Formula & Symmetry & Case & Theory & Remark & Result & measured \\
\hline
B3 zinc(II) oxide & - & shear strain of +1.8% between the [001] and [110] directions & DFT-PBEsol & without LO-TO splitting & highest phonon wavenumber at q = 0 (without LO–TO splitting) 387 cm-1 & ZnO (P63mc): highest zone-centre phonon 552 cm⁻¹ (the silent B1 mode, at 10 K, by inelastic neutron scattering, on a single crystal) \\
trigonal lanthanum oxyselenide & P$\bar{3}$m1 & (0001) biaxial strain, ε = -1% & DFT-PBE & - & energy relative to the unstrained structure 2.265 meV/atom; ⟨σ$_∥$⟩ (tension positive) -1.676 GPa & - \\